{"compound": "strontium nickel antimonide (Sr₃Ni₄Sb₄)", "space_group": "I4̄2m, no. 121", "method": "r2SCAN", "cell length a [Å]": 7.935, "c-axis lattice parameter [Å]": 7.935}
{"compound": "silver aluminium telluride", "space_group": "I4̄2d, no. 122", "system": "Mo-on-Al substitution, sublattice concentration 1/8", "method": "HSE06", "computed maximum bandgap in the neighbourhood of the Fermi energy [eV]": 1.251, "computed gap between the highest occupied and lowest unoccupied levels [eV]": 1.251, "net spin magnetisation per cell [μ_B]": 1, "largest atomic spin magnetic moment [μ_B]": 0.822, "experimental value": "undoped AgAlTe2 (chalcopyrite, I-42d): band gap = 2.27 eV (300 K)"}
{"compound": "niobium selenide (Nb₅Se₄)", "space_group": "I4/m, no. 87", "system": "Mo-on-Nb substitution (7-fold site), sublattice concentration 1/15", "method": "HSE06", "DOS within ~0.4 eV of EF [states/eV per atom]": 0.422}
{"compound": "intermetallic Mg₁₂PtIn₃", "space_group": "P4/mmm, no. 123", "system": "Cd-on-In substitution (site 2 of 2), sublattice concentration 1/6", "method": "r2SCAN", "DOS within ~0.4 eV of EF [states/eV per atom]": 0.388}
{"compound": "(100)-oriented intermetallic Au₂Ag surface", "space_group": "Pnma, no. 62", "system": "11.6-Å-thick slab", "method": "HISS", "computed bandgap energy [eV]": 0.00}
{"compound": "barium zirconium phosphide (BaZrP₂)", "space_group": "R3̄m, no. 166", "system": "neutral vacancy on the Ba sublattice, supercell of 28 atoms", "method": "r2SCAN", "average outward movement of the atoms coordinating the defect site [Å]": 0.017, "largest host-atom relaxation distance [Å]": 0.137}
{"compound": "ZnCu3S4", "space_group": "P-43m", "method": "PBEsol+DMFT", "largest long-lived d-shell local moment in the paramagnetic state [μ_B]": 0.036, "maximum equal-time d-shell moment [μ_B]": 0.540, "quasiparticle mass enhancement": 1.036}
{"compound": "(100)-oriented intermetallic SrMgHfPt₂ surface", "space_group": "I4̄m2, no. 119", "system": "4.3-Å-thick slab", "method": "r2SCAN", "average nearest-neighbor distance ⟨dNN⟩ [Å]": 2.671, "geometric slab thickness excluding atomic radii [Å]": 2.724, "min. internuclear distance [Å]": 2.502}
{"compound": "MgZnSiO4", "space_group": "Pmc21", "method": "r2SCAN", "cell length a [Å]": 2.794, "unit-cell edge length b [Å]": 4.964, "c-axis lattice parameter [Å]": 9.096}
{"compound": "mercury(II) bromide", "space_group": "P3̄m1, no. 164", "method": "HSE06+D3", "computed smallest valence-to-conduction band gap at the same k-point [eV]": 2.826, "experimental value": "HgBr2 (Cmc21): band gap = 3.3 eV"}
{"compound": "Al5P4Sb", "space_group": "I-4", "system": "(100) surface, 4.4 Å film", "method": "r2SCAN+rVV10", "remark": "doubtful: it includes the strain energy of another functional's geometry", "surface energy per unit area [J m⁻²]": 1.31}
{"compound": "Cu2ZnI4", "space_group": "I-42m", "system": "Cd substituting for Cu, 1 in 10", "method": "PBEsol", "substitutional energy [eV]": 0.81}
{"compound": "(112̄0)-oriented ordered Mg₀.₂Cd₀.₈S surface", "space_group": "R3m, no. 160", "system": "4.1-Å-thick slab", "method": "HSE06", "computed bandgap energy [eV]": 3.34}
{"compound": "Cu₂AgAsS₄", "space_group": "C2, no. 5", "method": "r2SCAN", "cell volume per atom [Å³/atom]": 19.5}
{"compound": "vanadium hafnium tantalum carbide (VHf₂TaC₄)", "space_group": "R3̄m, no. 166", "method": "PBEsol", "remark": "without LO-TO splitting", "maximum zone-center phonon frequency (no LO-TO splitting) [cm⁻¹]": 711}
{"compound": "calcium aluminum silicide (Ca₂Al₃Si₄)", "space_group": "P2₁, no. 4", "system": "neutral Si self-interstitial, 36-atom supercell, elemental reference states", "method": "AM05", "remark": "doubtful: it includes the strain energy of another functional's geometry", "formation energy E_f [eV]": 1.73}
{"compound": "β-niobium subcarbide", "system": "Bi-on-Nb substitution, sublattice concentration 1/18", "method": "PBEsol", "DOS within ~0.4 eV of EF [states/eV per atom]": 0.491}
{"compound": "Sc2NiAl4Ge2", "space_group": "I4/mmm", "system": "(101) surface, 7.8 Å film", "method": "HSEsol", "computed bandgap energy [eV]": 0.00}
{"compound": "Mg4AuSn", "space_group": "R-3m", "system": "neutral O interstitial, 24-atom cell, from the pure elements", "method": "rMS-RPBEl", "remark": "doubtful: it includes the strain energy of another functional's geometry", "formation energy E_f [eV]": -2.38}
{"compound": "(100)-oriented intermetallic V₈Cr surface", "space_group": "I4/mmm, no. 139", "system": "4.4-Å-thick slab", "method": "HSE06", "DOS within ~0.2 eV of EF [states/eV per atom]": 0.629}
{"compound": "V2Mo2Ge3Si5", "space_group": "Amm2", "method": "LDA", "DOS within ~0.4 eV of EF [states/eV per atom]": 0.363}
{"compound": "calcium palladium indium germanide (Ca₃Pd₂In₃Ge)", "space_group": "P31m, no. 157", "method": "vdW-DF2", "DOS within ~0.4 eV of EF [states/eV per atom]": 0.425}
{"compound": "(110)-oriented intermetallic Mg₂NbPd₃ surface", "space_group": "P4/mmm, no. 123", "system": "4.1-Å-thick slab", "method": "r2SCAN", "work function Φ [eV]": 4.09}
{"compound": "SrLa₂S₂F₄", "space_group": "I4/mmm, no. 139", "method": "HSE06", "cell length a [Å]": 4.054, "c-axis lattice parameter [Å]": 19.79}